DFT results

With HSE, we obtain for M'-yttrium tantalate an E_f of -3.40 eV per atom. As measured, it has a formation enthalpy of -2067 kJ/mol (M' monoclinic, powder, 298 K, oxide melt solution calorimetry with literature oxide enthalpies). Calculations on CdCl2 (cadmium chloride) (R-3m, rhombohedral) with HSEsol yield an E_f of -1.25 eV per atom. As measured, it has a formation enthalpy of -389 kJ/mol (298 K). Calculations on red bronze KMo3O9 with PBE0 yield a theoretical band-gap energy of 1.73 eV. With vdW-DF-cx, we obtain for epsilon-FeSi (P213) a rigidity modulus μ of the isotropic aggregate of 150 GPa, an orientation-averaged Young's modulus of 369 GPa, an aggregate Poisson's ratio of 0.233, a second-order elastic constant C11 of 408 GPa, a second-order elastic constant C12 of 142 GPa and a second-order elastic constant C13 of 142 GPa. In experiments on it, the shear modulus is 116.5 GPa (ultrasonic interferometry with synchrotron X-rays), the Young's modulus is 310 GPa, the C11 is 316.7 GPa (single crystal, 300 K) and the C12 is 112.9 GPa (single crystal, 292.8 K, ultrasonic pulse-echo). With BLYP, we obtain for neodymium aluminum germanide (NdAlGe) (I4_1md, tetragonal) a longitudinal sound velocity of 4.47 km/s, a transverse sound velocity v_t of 2.59 km/s and a T_Debye of 296 K. With revPBE+D3, we obtain for o-lithium borohydride an E_f of -0.32 eV per atom. Measurements on it find a formation enthalpy of -190.8 kJ/mol (298 K). Calculations on MnWO4 (manganese tungstate) (P2/c, monoclinic) with r²SCANh yield a site-resolved spin magnetic moment of Mn of 4.16 μ_B. In the lab, it shows an ordered moment of 4.6 μB (for Mn, at a low temperature, by neutron powder diffraction, on a polycrystal). With optB86b-vdW, we obtain for CsMnBr3 (cesium manganese bromide) (P6_3/mmc, hexagonal) a rigidity modulus μ of the isotropic aggregate of 8.52 GPa, an orientation-averaged Young's modulus of 22.1 GPa, an aggregate Poisson's ratio of 0.294, a second-order elastic constant C11 of 32.8 GPa, a second-order elastic constant C12 of 11.3 GPa and a second-order elastic constant C13 of 7.5 GPa. With BEEF-vdW, we obtain for Be4Si2O7(OH)2 (Cmc2_1, orthorhombic) an a of 8.823 Å, a b of 15.489 Å and a unit-cell edge length c of 4.632 Å. When it is measured, a = 8.713, b = 15.268, c = 4.568 Å (diffraction, on the paper's own axes). With HSE06+D3, we obtain for calcite-type vanadium borate an E_f of -2.66 eV per atom. With r²SCAN0, we obtain for spessartine (Mn3Al2Si3O12) a second-order elastic constant C33 of 329 GPa, a second-order elastic constant C44 of 100 GPa and a second-order elastic constant C66 of 100 GPa. Experiment gives it a C44 of 95.2 GPa (spessartite, garnet, single crystal, 298 K, 95 mol% spessartite). Calculations on titanium nickel oxide (Ti4Ni2O) (Fd-3m, cubic) with r²SCAN+D4 yield a second-order elastic constant C33 of 307 GPa, a second-order elastic constant C44 of 103 GPa and a second-order elastic constant C66 of 103 GPa. With B3LYP, we obtain for AlB2-type chromium diboride an incompressibility of 224 GPa. As measured, it has a bulk modulus of 240.2 GPa (single crystal, 300 K, rectangular parallelepiped resonance). Calculations on KLuW2O8 (potassium lutetium tungstate) (C2/c, monoclinic) with HSE yield an ω_max(Γ) with LO-TO splitting of 967 cm-1. With optB88-vdW, we obtain for barium gadolinium indium telluride (Ba2GdInTe5) (Cmc2_1, orthorhombic) (remark: in its own antiferromagnetic order) a magnetic moment of 0.00 μB/atom. Calculations on Cd4As2I3 (Pa-3, cubic) with HSE yield a theoretical band-gap energy of 2.06 eV. With LC-ωPBE, we obtain for BiCdO2Cl (P2_1/m, monoclinic) (structure from r2SCAN with the rVV10 vdW correction) a theoretical direct gap E_g^dir of 9.32 eV. With r²SCAN0, we obtain for TlAsSe2 (P2_1/c, monoclinic) a theoretical direct gap E_g^dir of 2.48 eV. Calculations on thallium tantalum sulfide (TlTaS3) (Pnma, orthorhombic) with B3LYP yield a theoretical band-gap energy of 1.99 eV. Experimentally, it has a band gap of 0.78 eV (chain structure of edge-sharing double octahedra, powder, optical measurement). With HSE06+D3, we obtain for rock-salt YbSe (Fm-3m) an a of 5.832 Å. Measurements on YbSe (Fm-3m) find a = 5.93 Å. With GGA-PBE, we obtain for Cr2N (dichromium nitride) (P-31m, trigonal) an E_f of -0.39 eV per atom. Measurements on Cr2N (P-31m) find a formation enthalpy of -25.6 kcal/mol (298 K). Calculations on NaCeP2Se6 (P2_1/c, monoclinic) with revTPSS yield a magnetic moment of 0.10 μB/atom. With revPBE, we obtain for 1T-TiS2 (P-3m1) (remark: it relaxed far from the starting structure) an E_f of -1.25 eV per atom. In experiments on it, the formation enthalpy is -407.1 kJ/mol (hexagonal, 298 K). Calculations on L21 Ni2HfGa with PET-OMATPES (a learned potential that was trained on r²SCAN), at its own relaxed structure and not DFT's yield an E_f of -0.56 eV per atom.